* LaNaO$_{12}$Sr$_{2}$Ti$_{4}$ [P$\bar{4}$2m, #111], -1.6% biaxial strain in the (001) plane: HSE03 calculated E$_{gap}$ 3.11 eV
* ordered CdS$_{0.4}$Se$_{0.2}$Te$_{0.4}$ [R3m, #160], -2.25% uniaxial strain along [0001], other dimensions held: HSE06 calculated E$_{gap}$ 0.95 eV
* rhombohedral perovskite AlBiO$_{3}$, +1.8% shear strain between [0001] and [1-100]: PBE+SOC calculated E$_{gap}$ 2.50 eV
* PbZnS2 [R3m]: PBE calculated E$_{gap}$ 0.76 eV
* ordered Sn$_{0.25}$Ge$_{0.25}$Si$_{0.5}$O$_{2}$ [Pmmm, #47], +3% biaxial strain in the (001) plane, other dimensions held: PBE0@PBE calculated E$_{gap}$ 3.87 eV
* Cu4AlGa3O8 [P-3m1]: PBE calculated E$_{gap}$ 0.93 eV
* Nb$_{7}$V [P2/m, #10], +2.4% uniaxial strain along [010]: PBEsol calculated E$_{gap}$ 0.00 eV
* HfO$_{3}$Pb [Pbam, #55], +0.5% uniaxial strain along [010]: HSE06@PBE calculated E$_{gap}$ 3.73 eV [experiment: unstrained HfO3Pb (perovskite, Pbam): band gap = 3.4 eV (optical measurement)]
* hexagonal GaP: GW (G₀W₀@PBE) calculated E$_{gap}$ 1.90 eV [experiment: GaP (wurtzite, P63mc): band gap = 2.13 eV (nanostructure, 4 K)]
* AlVTe4, sheet: HSE06 (remark: not the ground state) calculated E$_{gap}$ 0.00 eV
* O$_{3}$SnZn [R32, #155]: r2SCAN calculated E$_{gap}$ 1.83 eV [experiment: O3SnZn (phase not stated): band gap = 3.5 eV (1e+20 carriers per cm³)]
* ordered Ca$_{0.5}$Sr$_{0.5}$HfO$_{3}$ [P4/mmm, #123]: PBEsol calculated E$_{gap}$ 3.66 eV
* MgO$_{4}$SnZn$_{2}$ [P$\bar{4}$2m, #111], +1.6% uniaxial strain along [001], other dimensions held: mBJ calculated E$_{gap}$ 1.49 eV
* Ba$_{2}$O$_{9}$SrTi$_{3}$ [Pm, #6], +2.4% biaxial strain in the (001) plane, other dimensions held: r2SCAN calculated E$_{gap}$ 2.41 eV
* ordered Co$_{2}$Hf$_{0.5}$Zr$_{0.5}$Si$_{2}$ [Cmmm, #65], -1.5% biaxial strain in the (001) plane: PBE calculated E$_{gap}$ 0.00 eV
* AsScSe$_{2}$Te [R3m, #160], on the lattice of ScSbSe2Te: PBE+D3(BJ) calculated E$_{gap}$ 0.42 eV
* 39R-CSi [R3m, #160]: SCAN calculated E$_{gap}$ 2.21 eV [experiment: CSi (P63mc): band gap = 3.33 eV (optical)]
* AlInO3 [R-3c]: HSE06 calculated E$_{gap}$ 3.77 eV
* CsCl-type SiRu [Pm-3m], at 3 GPa: LAK calculated E$_{gap}$ 0.00 eV [experiment: SiRu (P213) at ambient pressure: band gap = 0.26 eV (electrical transport)]
* ordered Ge$_{0.1}$Si$_{0.9}$ [R3m, #160]: GFN1-xTB (tight binding) calculated E$_{gap}$ 0.51 eV
* BaO$_{2}$Sn [P4mm, #99], on the lattice of PbSnO2: rev-vdW-DF2 calculated E$_{gap}$ 1.14 eV
* Bi2SSeTe [R3m], +1% biaxial strain in the (0001) plane: PBE0@PBE calculated E$_{gap}$ 0.61 eV
* Al$_{2}$LuO$_{6}$Sc [P2$_{1}$/c, #14], at 9 GPa: HSE06 calculated E$_{gap}$ 5.00 eV
* cubic CsPbBr3 [Pm-3m], +3% biaxial strain in the (111) plane: GW (G₀W₀@PBE) calculated E$_{gap}$ 2.36 eV